Simulation summary

| crystal | symmetry | theory | energy of formation [eV per atom] | experiment |
|---|---|---|---|---|
| TlLa3O6 | Cmc21 | HSE06 hybrid DFT | -2.81 | - |
| rutile MgF₂ | - | r2SCAN meta-GGA | -3.83 | formation enthalpy -1127.7 kJ/mol (298 K) |
| NaBiSeS | C2/m | r²SCAN+rVV10 | -0.85 | - |
| ZrCuSiAs-type LaZnAsO | P4/nmm | r2SCAN meta-GGA | -2.09 | - |
| 211 MAX phase Zr₂AlC | - | DFT (PBEsol) | -0.71 | - |
| Eu₃Pt₁₃B₂ | P6/mmm | r²SCAN+rVV10 | -0.70 | - |
| Li₃FeAl₂O₆ | C2/m | r2SCAN meta-GGA | -2.59 | - |
| Nowotny–Juza LiZnN | - | r²SCANh | -0.40 | formation enthalpy -137 kJ/mol (powder, high-temperature oxide melt drop solution calorimetry) |
| Th₅Pb₃Ge | P6₃/mcm | r2SCAN meta-GGA | -0.62 | - |
| ScMn₂Al₅ | I4/mmm | DFT (PBEsol) | -0.33 | - |
| KBiTe2 | R-3m | r2SCAN meta-GGA | -0.74 | - |
| Mn₂VO₅ | C2/c | r²SCAN+U | -2.20 | - |
| Tl₂Ba₃O₆ | I4/mmm | r2SCAN meta-GGA | -1.94 | - |
| SnSe₂ | P2₁/c | rev-vdW-DF2 | -0.26 | SnSe2 (P-3m1): formation enthalpy -124.7 kJ/mol (298 K) |
| NaBaAlH6 | F-43m | r2SCAN meta-GGA | -0.41 | - |
| AlVW₂O₈ | P2/c | r²SCAN+U | -2.44 | - |